Computed values

Task: estimate the r2SCAN meta-GGA result for triclinic copper(II) tungstate (remark: not the ground state).
Answer: lattice constant a 4.719 Å, lattice constant b 4.872 Å, lattice constant c 5.872 Å, density 7.746 g/cm³, mean distance to the nearest neighbour 1.849 Å and shortest distance between two atoms 1.772 Å
Experiment gives it a = 4.709, b = 5.845, c = 4.884 Å (triclinic cuproscheelite, powder x-ray diffraction, on the paper's own axes) and a density of 7.5 g/cm³ (298 K).